formula; symmetry; method; volume [Å³/atom]; experiment
Ti₄LaCa₃O₁₂; Pm; r²SCAN+U; 11.5; -
Zn₃Hf₃N; Fd3̄m; r²SCAN; 15.2; -
SrCoP₂O₈; C2/m; r²SCAN+U; 11.9; -
Sc₄Se₅S; C2/m; r²SCAN; 23.8; -
HgMgTe₂; Pmn2₁; r²SCAN+rVV10; 34.0; -
Cu₃Mn; Pm3̄m; r²SCAN; 12.4; -
HfSiS; P4/nmm; r²SCAN; 16.6; volume 16.52 Å³/atom (diffraction)
LiAlC₂N₄; Pbcn; r²SCAN; 9.9; -
berthierite (FeSb2S4); Pnma; r²SCAN; 22.4; volume 21.77 Å³/atom (diffraction)
ZnS₂O₆F₂; P3̄; r²SCAN+rVV10; 12.8; -
ilmenite-type potassium metaantimonate; -; r²SCAN; 15.4; volume 15.11 Å³/atom (diffraction)
holmium oxychloride (HoOCl); P4/nmm; r²SCAN; 16.5; volume 16.68 Å³/atom (diffraction)
chalcocyanite (copper(II) sulfate); -; r²SCAN; 11.4; volume 11.27 Å³/atom (100 K, diffraction)
KCa₄B₃O₉; Ama2; r²SCAN; 11.7; volume 11.74 Å³/atom (295 K, diffraction)
BiAlTeO6; P312; r²SCAN; 12.4; -
Ca₅P₃H; P6₃/mcm; r²SCAN; 21.4; -
matlockite-type strontium chlorofluoride; P4/nmm; r²SCAN; 19.8; volume 19.74 Å³/atom (diffraction)
Ca3PCl3; Pm-3m; r²SCAN+rVV10; 25.8; volume 26.22 Å³/atom (diffraction)
AlKH₄P₄O₁₄; P1̄; r²SCAN+rVV10; 10.9; -
Ag₆SiF₁₂; R3̄; r²SCAN; 14.4; -
GeTeSe; P2₁/m; r²SCAN+rVV10; 26.9; -
Sr2MgF6; I4/mmm; r²SCAN; 13.3; -
double perovskite IrMgSm₂O₆; -; r²SCAN; 11.9; -
Os₂EuP₂; I4/mmm; r²SCAN; 17.7; -